formula	symmetry	case	theory	remark	atomic volume [Å³ per atom]	lab value
PtCo2Al6	P4/mmm, tetragonal	at a pressure of 2 GPa	GGA-PBE	-	15.7	-
NaVO2	R-3m, rhombohedral	+3% (001) biaxial strain	SevenNet-l3i5+D3(BJ) (machine-learned potential)	not the ground state	11.1	-
GeSi3	R3, rhombohedral	-	GGA-PBEsol	-	20.6	-
hcp Mg	P63/mmc	-	rev-vdW-DF2	-	22.6	volume = 23.24 Å³/atom (diffraction)
SnMoSSe3	P3m1, trigonal	-	DFT-LDA	doubtful: it relaxed to a cell whose proportions differ from the given one's by over 8%	21.1	-
Ga3AlN4	P3m1, trigonal	-0.5% (0001) biaxial strain	PET-OMat-S (machine-learned potential)	-	11.4	-
Zr4HfO10	R-3m	+1% biaxial strain in the (0001) plane	PET-OMAD-S (machine-learned potential)	-	10.9	-
Mg2CdGe3O6	Cm, monoclinic	at a pressure of 6 GPa	PET-OMAD-S (machine-learned potential)	-	12.2	-